Within r2SCAN meta-GGA, a neutral As-on-P antisite (site 2 of 3) in Ga6P5As (space group P2) (24-atom cell, from the pure elements) is found to have a formation energy of 0.19 eV.

Within GGA-PBEsol, the (110) surface plane of SnTiS2Se2 (space group Imm2) (15.3 Å thick layer) is found to have a surface energy of 0.28 J/m2.

Neutral antisite aluminum on the platinum sublattice (12-fold site) in AlPdPt2 (space group Fmmm) (32-atom supercell, elemental reference states) was studied in GGA-PBEsol, where its formation energy equals -1.21 eV.

V4Cr5 (space group I4/mmm) was studied in DFT-LDA (remark: doubtful: it includes the strain energy of another functional's geometry), where its formation energy equals -0.06 eV/atom.

Within r2SCAN meta-GGA, Si2CN4 (space group Aea2) is found to have a lattice constant a of 5.468 Å, a lattice constant b of 13.93 Å and a lattice constant c of 4.850 Å. When it is measured, a = 5.44, b = 13.58, c = 4.81 Å (powder, diffraction, on the paper's own axes).

Within GGA-PBEsol, zircon-type yttrium vanadate is found to have a volume of 13.1 Å³/atom. In experiments on it, the volume is 13.28 Å³/atom (diffraction).

Within vdW-DF-cx, the (100) surface plane of Ir2LaB2C (space group I4/mmm) (7.7 Å thick layer) (remark: doubtful: it includes the strain energy of another functional's geometry) is found to have a surface energy of 2.52 J/m2.

Within r2SCAN meta-GGA, a thin (110)-oriented layer of Zn2Ag8Sc (thickness: approx. 8 Å, indexing: ordered cell, substitution: Au for outermost Ag) is found to have a theoretical band gap of 0.00 eV.

Within DFT-LDA, bismuth replacing germanium (site 1 of 4) in Ge4Si5C3 (space group P3m1) (substitution level 1/12) is found to have a density of states within about 0.4 eV of the Fermi level of 0.126 states/eV per atom.

Within HISS, the (110) surface plane of Heusler AlCu2Ti (8.4 Å thick layer) (remark: doubtful: it includes the strain energy of another functional's geometry) is found to have a surface energy of 2.05 J/m2.

Within r2SCAN meta-GGA, nickel replacing copper in Cu6YO8Cl (space group Fm-3m) (substitution level 1/12) is found to have a substitution energy of -0.56 eV.

Within MACE-MPA-0 (machine-learned potential), W substituting for Ga in Heusler Co2MnGa (space group Fm-3m) (1 in 8) is found to have a substitution energy of 1.04 eV.

InPtRhHf (space group I-4m2) was studied in MACE-MPA-0 (machine-learned potential), where its formation energy equals -0.80 eV/atom.

Within r2SCAN meta-GGA, a neutral germanium vacancy in SnAl2Sr3Ge (space group Imm2) (35-atom simulation cell) is found to have a mean outward shift of the defect site's first shell of neighbours of 0.001 Å and a largest shift of a host atom of 0.131 Å.

Within HSE06 hybrid DFT, a neutral zirconium vacancy (5-fold site) in Zr2Sb (space group I4/mmm) (30-atom simulation cell) is found to have a density of states within about 0.4 eV of the Fermi level of 0.580 states/eV per atom.

Nickel replacing copper in AlGa2CuSr (space group I-4m2) (substitution level 1/5) was studied in GGA-PBEsol, where its substitution energy equals -0.12 eV.